{"formula": "rhombohedral La2O3 (lanthanum sesquioxide)", "sg": "R-3", "xc": "r2SCAN meta-GGA", "mean atomic volume [Å^3/atom]": 18.9, "observed": "La2O3 (Ia-3): volume 18.62 Å³/atom (diffraction)"}